Simulation summary

1. cubic spinel CdIn2O4: DD-r2SCANH with spin-orbit coupling theoretical Eg 3.41 eV
2. Hf2MoO6 (P-1): r2SCAN+rVV10 shear modulus μ 116 GPa, tensile modulus 300 GPa
3. NiCo3Sb3S5 (R3): DFT-r2SCAN magnetic moment 0.17 μB per atom
4. cotunnite HfO2 (Pnma): DFT-HSE06 theoretical Eg 4.98 eV [measured: HfO2 (phase not stated): band gap = 5.5 eV (bulk)]
5. Cu2In2TeS3 (C2): DFT-r2SCAN K0 66 GPa
6. Y4Se3 (Cmmm): DFT-r2SCAN mass density 5.40 g/cm³, E_compound − E_competing phases 24 meV atom⁻¹, cohesive energy of the solid 5.14 eV per atom, density of states at the Fermi energy 0.52 per eV per atom
7. W2B (I4/mcm), (211) facet, slab: large: RPBE C adsorption energy (RPBE) 1.05 eV, O adsorption energy (RPBE) -1.44 eV, RPBE adsorption energy difference E_ads(C) − E_ads(O) 2.49 eV
8. Cu2GeTe3 (Imm2): HSE06 with spin-orbit coupling spin–orbit lowering of the HSE06 gap Eg 0.00 eV
9. TcMn2C (Pnma), (110) facet: RPBE (remark: on (110), next to Mn and Tc) DFT-RPBE energy of side-by-side N2 dissociation products -1.59 eV
10. ScPtSi2 (Pnma), non-spin-polarized: DFT-r2SCAN volume per atom 17.0 Å³ per atom
11. Na2HgSnS4 (I-4): DFT-r2SCAN magnetic moment 0.00 μB per atom
12. Gd2Tl (P63/mmc), (21-30) surface: DFT-r2SCAN surface energy σ 0.98 J/m2
13. Ca2BiVO6 (Cmc2_1): DFT-HSE06 theoretical Eg 4.21 eV
14. Ag4O3 (I4_1/amd): DFT-r2SCAN (remark: the magnetic order is undecided) max. atomic moment 0.26 μB, magnetization 0.00 T, energy advantage of parallel spin alignment over the best alternative arrangement -4 meV per magnetic atom
15. BaSrO2 (I41/amd), ion: O, by: vacancy, directions: 1: r2SCAN (on a learned potential's structures, which DFT didn't relax again where its forces were small, with any size correction from that potential's own relaxations) Em(V_O) along the lowest-barrier path 0.48 eV
16. SrSb2O4 (C2/m): DD-r2SCANH with spin-orbit coupling energy by which the lowest direct gap exceeds the band gap with the DD-r2SCANH functional 0.32 eV
17. Sr4Mn3O10 (Cmce): r2SCAN+U, with faces that a learned potential relaxed and DFT didn't formation energy of a 5 nm nanoparticle from MLIP-relaxed slabs (no DFT relaxation) -2.514 eV per atom
18. WC-type NbN (P-6m2): r2SCAN+rVV10 shear modulus μ 229 GPa, tensile modulus 561 GPa [measured: NbN (hexagonal epsilon-NbN, P63/mmc): shear modulus = 200.5 GPa (ceramic, 300 K, ultrasonic interferometry); NbN (hexagonal): Young's modulus = 480 GPa]
19. TeSe2 (P-3m1), non-spin-polarized: r2SCAN+D4 K0 29 GPa
20. Nb3AlC (Cmcm), Ti in dilute solid solution: DFT-r2SCAN Ti solution enthalpy -0.45 eV, dissolution energy of titanium at saturation 0.17 eV, Ti-induced volume change per dopant atom -1.7 Å^3
21. beta-CdP2 (P4_32_12): DFT-r2SCAN clamped-ion dielectric constant ε∞ for polaron modeling 8.88, static dielectric constant ε0 in the Fröhlich polaron model 10.7, average LO phonon energy 25 meV
22. TbSeBr (Pmmn): DFT-HSE06 (remark: 4f levels left out) theoretical minimum direct energy gap 3.18 eV
23. LiFeP (P4/nmm): DFT-r2SCAN shear modulus μ 44 GPa, tensile modulus 103 GPa
24. Y2Co3Si (R-3m), (11-23) surface: DFT-r2SCAN surface energy σ 1.44 J/m2
25. Zr2InN MAX phase, (10-10) facet: DFT-r2SCAN r²SCAN adsorption energy E_ads of molecularly adsorbed N2 -0.78 eV
26. CaMg31Ge16 (I-43m): B3LYP magnetic moment 0.00 μB per atom
27. CuHg2BSe4 (I-42m): r2SCAN+rVV10 degree of elongation of the equilibrium particle shape 1, flatness of the equilibrium crystal habit 1.12, proportion of the equilibrium particle surface occupied by the dominant facet type 80 %, area-averaged γ of the equilibrium crystal shape (ECS) 0.32 J/m2, E_f of a 5 nm nanoparticle -0.100 eV per atom, sphericity (Wulff construction) 0.90
28. ordered AlSb0.125As0.875 (F-43m): r2SCAN+rVV10 volume per atom 23.5 Å³ per atom
29. LaP3O9 (C222_1): r2SCAN+rVV10 formation energy from the elements -2.76 eV per atom
30. ordered In0.5Al0.5Sb (P-4m2): DFT-r2SCAN lowest energy change on exchanging the positions of two dissimilar atoms -0.04 eV
31. NaCo2Al9 (P6/mmm): DFT-r2SCAN mean E_vac for a set of vacancies 1.95 eV
32. Bi2OS2 (P4/nmm): HSE06+D3 theoretical minimum direct energy gap 1.21 eV, theoretical band gap with SOC 0.59 eV, mass density 7.94 g/cm³, E_compound − E_competing phases 2 meV atom⁻¹ [measured: optical gap = 0.99 eV (from a Tauc plot that assumes a direct transition, at an unstated temperature, by diffuse reflectance, on a powder), band gap = 0.99 eV (tetragonal layered, CeOBiS2 type, powder, diffuse reflectance)]